Simulation summary

Sc5InN6 (space group C2/m), (100) surface, 14.3 Å film by LDA → theoretical bandgap 0.2 eV
TaNb3N4 (space group #44), (1 0 0) slab, 4.4 Å thick by r²SCAN → theoretical bandgap 0.0 eV
InS (indium(II) sulfide) (space group #58) by HSE → theoretical bandgap 2.3 eV; vs experimental value: band gap = 1.9 eV (orthorhombic)
CoB (cobalt monoboride) (space group #62) by PW91 → theoretical bandgap 0.0 eV; vs experimental value: band gap = 0 eV (a metal, no gap)
GaTeCl (space group #58), two-dimensional (2D) nanosheet, thickness of 2 layers by HSE06@PBE → theoretical bandgap 3.1 eV
In5As2Sb3 (space group #160) by HSE → theoretical bandgap 0.0 eV; vs experimental value: InAs0.4Sb0.6 (alloy, F-43m): optical gap = 0.1 eV (298 K, approximate composition of gap minimum; may be raised by Moss-Burstein shift, optical absorption)
Mg2ZnO3 (space group #11), (1 0 0) slab, 10.2 Å thick by LDA → theoretical bandgap 0.0 eV
Zr2CN (space group #166), (10-10) slab, 5.6 Å thick by GGA-PBEsol → theoretical bandgap 0.0 eV
C54-titanium disilicide, (0 0 1) slab, 8.5 Å thick by PW91 → theoretical bandgap 0.0 eV; vs experimental value: bulk TiSi2 (face-centred orthorhombic, Fddd): band gap = 0 eV (a metal, no gap)
NaLaZr2O6 (space group #121) by GGA-PBEsol → theoretical bandgap 3.6 eV
Ge2Si (space group C2/m), (100) surface, 12.0 Å film, hydrogen-capped by HSE06@PBE → theoretical bandgap 1.5 eV
MgIn3 (space group #139), (1 0 0) slab, 9.2 Å thick by r²SCAN → theoretical bandgap 0.0 eV
Na (elemental sodium) (space group #223) by GGA-PBE → theoretical bandgap 0.0 eV; vs experimental value: Na (bcc, Im-3m): band gap = 0 eV (a metal, no gap)
Ruddlesden-Popper Ba2SnO4 (space group I4/mmm), (001) surface, 6.6 Å film by HSE06@PBE → theoretical bandgap 3.8 eV
FeB2 (iron diboride) (space group #62) by GGA-PBEsol → theoretical bandgap 0.4 eV
YScO3 (yttrium orthoscandate) (space group #161), (11-20) slab, 8.3 Å thick by GGA-PBEsol → theoretical bandgap 3.6 eV; vs experimental value: YScO3 (phase not stated): band gap = 5.8 eV (film, co-sputtered on Ge)
GeSiCSn (space group #160), (11-20) slab, 3.7 Å thick by GGA-PBEsol → theoretical bandgap 0.8 eV
SnP (space group I4mm), (100) surface, 7.6 Å film by RPBE (remark: doubtful: so small a gap may close between the k-points) → theoretical bandgap 0.0 eV
WMo2AlN4 (space group #8) by r²SCAN → theoretical bandgap 0.0 eV
Al5GaSe6, two-dimensional (2D) nanosheet by GGA-PBEsol → theoretical bandgap 2.0 eV
rutile-type silicon dioxide, (1 1 0) slab, 8.9 Å thick by HSE06@PBE → theoretical bandgap 5.4 eV; vs experimental value: bulk SiO2 (P42/mnm): optical gap = 8.75 eV (single crystal, 290 K, optical absorption threshold)
Sn2GeSeTe2 (space group #156), (11-20) slab, 6.5 Å thick by HSEsol → theoretical bandgap 0.9 eV
α-PbO2-type GeO2 (space group Pbcn), (001) surface, 7.3 Å film by GGA-PBEsol → theoretical bandgap 2.0 eV; vs experimental value: bulk GeO2 (rutile, P42/mnm): band gap = 4.68 eV
CaGeN2 (space group #122), (1 1 0) slab, 3.8 Å thick by HSE06@PBE → theoretical bandgap 2.7 eV
MnBi2Se2Te2 (space group #166), two-dimensional (2D) nanosheet, 1L by PW91 → theoretical bandgap 0.8 eV
CrB-type calcium monosilicide (space group #63), (0 0 1) slab, 9.7 Å thick by r²SCAN → theoretical bandgap 0.0 eV
Al4Ga2Se3S3, two-dimensional (2D) nanosheet by GGA-PBE → theoretical bandgap 2.1 eV
VMnC (space group I-4m2), (100) surface, 5.9 Å film by PW91 (remark: doubtful) → theoretical bandgap 0.0 eV
RhAl3 (space group #123), (1 1 0) slab, 4.0 Å thick by GGA-PBEsol → theoretical bandgap 0.0 eV
InSbSe3, two-dimensional (2D) nanosheet by HSE → theoretical bandgap 0.6 eV
HfZrS4 (space group #12) by HSE06@PBE → theoretical bandgap 1.9 eV
In3P2Sb (space group #44), (0 1 0) slab, 13.1 Å thick by HSE → theoretical bandgap 1.0 eV